Computed values

[hybrid DFT (HSE06)] Ti3Ru [#225] (remark: doubtful: the cells may be in different spin or electronic states, so their differences needn't come from the stated change): atomic volume = 15.3 Å³/atom
[DFT (r2SCAN)] CsGaTe2 [#5]: wavenumber of the lowest-lying optical phonon at the Brillouin zone centre (negative if imaginary) = 19.29 cm⁻¹, ε_∞ (isotropic average) = 4.169, directionally averaged long-wavelength refractive index = 2.042
[DFT-LDA] MgZnHf4In6 [#12]: density of states N(E) averaged over approximately E_F ± 0.4 eV = 0.401 states/eV per atom
[hybrid DFT (HSE06)] BaCaAg2Te2F2 [P4mm]: calculated minimum vertical band gap = 2.203 eV
[MACE-MPA-0 (machine-learned potential)] Au2AgSi [#166] (remark: doubtful: it relaxed to a cell whose proportions differ from the given one's by over 8%): wavenumber of the lowest-lying optical phonon at the Brillouin zone centre (negative if imaginary) = 62.41 cm⁻¹
[PET-MAD-S 1.6 (machine-learned potential)] Ta3Nb5Pt2 [#38]: atomic volume = 17.5 Å³/atom
[AM05] Y2Co3Al [#166]: formation energy per atom = -0.29 eV atom⁻¹
[HSE03+SOC] AgCuZnSiTe4 [#82]: calculated E_gap = 0.59 eV
[DFT-LDA] Cd3SSeTe [Imm2]: wavenumber of the lowest-lying optical phonon at the Brillouin zone centre (negative if imaginary) = 33.96 cm⁻¹
[AM05] MgSc3Cu2 [#123]: density of states N(E) averaged over approximately E_F ± 0.2 eV = 0.772 states/eV per atom
[DFT (r2SCAN)] SrHg3Ga [#107], +1.5% uniaxial strain along [100]: atomic volume = 25.6 Å³/atom
[DFT (r2SCAN)] Co2B [#140]: atomic volume = 8.6 Å³/atom; vs experimental value: volume = 8.85 Å³/atom (diffraction)
[DFT (r2SCAN)] Rb2SnHg2Te4 [#12]: avg. NN distance at the Hg site (4 neighbors) = 2.911 Å
[hybrid DFT (HSE06)] Ca4Pd4LiZn [#12]: atomic volume = 21.9 Å³/atom
[MACE-MPA-0 (machine-learned potential)] Ta3ZrVN5 [P3m1]: bulk modulus B_0 = 310 GPa
[DFT (r2SCAN)] Zr2ZnC [#166]: formation energy per atom = -0.68 eV atom⁻¹